Within BEEF-vdW, Ni₂C (space group I4/mcm) is found to have an average volume per atom of 8.9 Å³/atom.
Within rVV10, GaCrSe₃ (space group P2₁/m) is found to have an average volume per atom of 24.2 Å³/atom. In experiments on GaCrSe3 (Pnma), the volume is 23.41 Å³/atom (diffraction).
Within r2SCAN-L, SiO₂ (silica) (space group P6₃22) is found to have an average volume per atom of 15.5 Å³/atom. Experiment gives SiO2 (P3221) a volume of 12.54 Å³/atom (diffraction).
Within r2SCAN+rVV10, FePTe (space group P21/c) is found to have an average volume per atom of 16.4 Å³/atom.
Mg₄Ge₂SnSiN₈ (space group C2) was studied in HSE06, where its average volume per atom equals 11.9 Å³/atom.
Au₂YMg (space group P6₃/mmc) was studied in PET-MAD-S 1.6 (machine-learned potential), where its average volume per atom equals 21.3 Å³/atom.
Within r2SCAN, CrB-type manganese monoboride is found to have an average volume per atom of 8.3 Å³/atom. In experiments on MnB (Pnma), the volume is 8.59 Å³/atom (300 K, diffraction).
InGaZnO4 (space group Cm) was studied in SevenNet-l3i5 (machine-learned potential), where its average volume per atom equals 12.2 Å³/atom.
Within r2SCAN, SnPtMg (space group P6̄2m) is found to have an average volume per atom of 19.2 Å³/atom.
Within r2SCAN, Al₂La₃Ge₄ (space group C2/m) is found to have an average volume per atom of 23.3 Å³/atom.
Within r2SCAN+D3(BJ), Mo₂W₃S₁₀ (space group Cm) is found to have an average volume per atom of 17.9 Å³/atom.
NiPt₂Co (space group Pmm2) was studied in EAM (force field), where its average volume per atom equals 12.8 Å³/atom.